Calculated properties

Task: estimate the r2SCAN meta-GGA result for RbK2Cu3Cl6 [C2/m].
Answer: volumetric mass density 2.126 g/cm^3, mean nearest-neighbor separation 2.365 angstrom, a 8.449 angstrom, cell length b 14.64 angstrom, lattice parameter c 7.697 angstrom and lattice parameter β (conventional cell) 111.5 °

Task: estimate the r2SCAN meta-GGA result for PdIn₃ [Cmcm, orthorhombic].
Answer: volumetric mass density 7.761 g/cm^3, mean nearest-neighbor separation 2.847 angstrom, a 5.744 angstrom, lattice parameter c 4.737 angstrom and ⟨d⟩ from the In site to its 12 NNs 3.281 angstrom

Q: What does r2SCAN meta-GGA give for GaBNAs [Pmc2₁, orthorhombic]?
A: The volumetric mass density is 5.538 g/cm^3, the mean nearest-neighbor separation is 1.823 angstrom, the a is 3.339 angstrom, the cell length b is 5.849 angstrom, the lattice parameter c is 5.204 angstrom and the ⟨d⟩ from the As site to its 2 NNs is 2.113 angstrom.

As measured, GaSe (phase not stated) has a density of 5.03 g/cm³ (298 K).
Task: estimate the r2SCAN meta-GGA result for GaSe [Pnnm].
Answer: volumetric mass density 4.691 g/cm^3, mean nearest-neighbor separation 2.452 angstrom, lattice parameter c 3.840 angstrom and ⟨d⟩ from the Ga site to its 4 NNs 2.456 angstrom

Task: estimate the r2SCAN meta-GGA result for Cd₂Pb₂AsP₂Sb [C2, monoclinic].
Answer: volumetric mass density 6.222 g/cm^3, mean nearest-neighbor separation 2.641 angstrom, a 13.91 angstrom, cell length b 6.153 angstrom, lattice parameter c 6.253 angstrom and lattice parameter β (conventional cell) 116.5 °

Task: estimate the DFT (PBEsol) result for WAl₂Cu [P4/mmm, tetragonal].
Answer: volumetric mass density 8.914 g/cm^3, mean nearest-neighbor separation 2.631 angstrom, a 2.721 angstrom, lattice parameter c 7.583 angstrom and ⟨d⟩ from the Al site to its 12 NNs 2.709 angstrom

Task: estimate the r2SCAN meta-GGA result for InGaNAs [Pmn21].
Answer: volumetric mass density 6.063 g/cm^3, mean nearest-neighbor separation 2.127 angstrom, a 3.759 angstrom, cell length b 6.447 angstrom, lattice parameter c 6.181 angstrom and ⟨d⟩ from the As site to its 4 NNs 2.460 angstrom

Task: estimate the r2SCAN meta-GGA result for Be₂CdZn₂Te₅ [R3m, rhombohedral].
Answer: volumetric mass density 5.447 g/cm^3, mean nearest-neighbor separation 2.550 angstrom, a 4.247 angstrom, lattice parameter c 52.65 angstrom and mean radius of the first coordination shell around the tellurium site 2.591 angstrom

Task: estimate the r2SCAN meta-GGA result for In₃Al₂Sb₅ [Cm, monoclinic].
Answer: volumetric mass density 5.110 g/cm^3, mean nearest-neighbor separation 2.720 angstrom, a 15.00 angstrom, cell length b 4.526 angstrom, lattice parameter c 11.08 angstrom and lattice parameter β (conventional cell) 119.5 °

Q: What does r2SCAN meta-GGA give for Ge3Pb6C [R3m]?
A: The volumetric mass density is 7.833 g/cm^3, the mean nearest-neighbor separation is 2.583 angstrom, the a is 4.385 angstrom, the lattice parameter c is 56.25 angstrom and the mean radius of the first coordination shell around the lead site is 2.787 angstrom.

Q: What does r2SCAN meta-GGA give for In2GaAl2As5 [I-4m2]?
A: The volumetric mass density is 4.842 g/cm^3, the mean nearest-neighbor separation is 2.503 angstrom, the a is 4.127 angstrom, the lattice parameter c is 29.31 angstrom and the ⟨d⟩ from the As site to its 4 NNs is 2.533 angstrom.

Q: What does r2SCAN meta-GGA give for HfPb₃O₈ [Immm, orthorhombic]?
A: The volumetric mass density is 9.393 g/cm^3, the mean nearest-neighbor separation is 2.115 angstrom, the a is 6.733 angstrom, the cell length b is 6.977 angstrom, the lattice parameter c is 6.986 angstrom and the average distance d_avg from Pb to the 6 nearest atoms is 2.172 angstrom.

Q: What does r2SCAN meta-GGA give for TaNbAu₈ [Cmmm, orthorhombic]?
A: The volumetric mass density is 17.55 g/cm^3, the mean nearest-neighbor separation is 2.881 angstrom, the a is 4.155 angstrom, the cell length b is 20.28 angstrom, the lattice parameter c is 4.154 angstrom and the average distance d_avg from Ta to the 12 nearest atoms is 2.884 angstrom.

In experiments on K4BeAs2 (R-3m), a = 5.681, c = 25.8 Å (diffraction).
Task: estimate the r2SCAN meta-GGA result for K₄BeAs₂ [R3̄m, rhombohedral].
Answer: volumetric mass density 2.177 g/cm^3, mean nearest-neighbor separation 2.813 angstrom, a 5.674 angstrom, lattice parameter c 25.87 angstrom and mean radius of the first coordination shell around the potassium site 3.843 angstrom

Q: What does r2SCAN meta-GGA give for Cs₃P [P6/mmm, hexagonal]?
A: The volumetric mass density is 2.756 g/cm^3, the mean nearest-neighbor separation is 3.647 angstrom, the a is 6.494 angstrom, the lattice parameter c is 7.088 angstrom and the mean radius of the first coordination shell around the cesium site is 3.720 angstrom.

Q: What does r2SCAN meta-GGA give for NaLiMgSe2 [P3m1]?
A: The volumetric mass density is 3.177 g/cm^3, the mean nearest-neighbor separation is 2.629 angstrom, the a is 4.250 angstrom, the lattice parameter c is 7.089 angstrom and the mean radius of the first coordination shell around the selenium site is 2.752 angstrom.